Simulation summary

Sr3HfSn2S9 in Cmmm / r2SCAN meta-GGA (remark: doubtful) / density of states N(E) averaged over approximately E_F ± 0.4 eV: 0.184 states/eV per atom
bismuth scandate (BiScO3) in R3c, biaxial ε_∥ = -1%, (0001) plane / DFT (PBEsol) / lattice parameter a: 5.652 Å / c: 14.43 Å / ρ: 7.535 g/cc / mean nearest-neighbour (NN) spacing: 2.098 Å / longest center-to-vertex distance in the Bi coordination polyhedron: 2.442 Å / strain component in the direction normal to (0001): 0.929 %
10H-silicon carbide in P3m1, uniaxially strained by +2.4% along [1-100] / r2SCAN meta-GGA / hole effective mass m_h* harmonically averaged over directions: 0.633 m₀ / strain-induced change in total energy: 8.986 meV atom⁻¹ / σ (uniaxial, tension positive): 11.62 GPa [lab value: unstrained SiC (α, P63mc): hole mass 1 m_e (weighted average)]
YF3 in Pm-3m / CHGNet 0.3.0+D3(BJ) (machine-learned potential) / lowest ω_opt(Γ) (< 0 if imaginary): 35.15 cm-1
Cd6Se5Te in Cm, (100) biaxial strain, ε_∥ = +1.6%, ε_⊥ = 0 / DFT-LDA (remark: doubtful) / strain-induced change in total energy: 4.773 meV atom⁻¹
AlBN2 in P3m1 / PBE+D3(BJ) / lattice parameter a: 2.864 Å / c: 20.46 Å / ρ: 2.255 g/cc / mean nearest-neighbour (NN) spacing: 1.656 Å
Al2NP in R3m, biaxial ε_∥ = -1%, (0001) plane / PBE+D3(BJ) (remark: without LO-TO splitting) / highest Γ-point phonon frequency: 649 cm-1
YNiB4 in I4/mmm / DFT (PBE) / maximum local spin moment: 0.000 Bohr magnetons
wurtzite zinc oxide in P6_3mc / PBEsol+U / atomic volume: 11.2 Å3/atom [lab value: volume 11.90 Å³/atom (293 K, diffraction)]
barium monosilicide (BaSi) in Cmcm / DFT (PBEsol) / lowest ω_opt(Γ) (< 0 if imaginary): 75.87 cm-1
L10 CoNi in P4/mmm, at 10 GPa / DFT (PBEsol) / atomic volume: 10.0 Å3/atom
Fe2Si3 in P-4c2, +0.75% uniaxial strain along [100] / DFT (PBEsol) (remark: doubtful: the gap is so narrow that the bands may be inverted) / hole effective mass m_h* harmonically averaged over directions: 0.576 m₀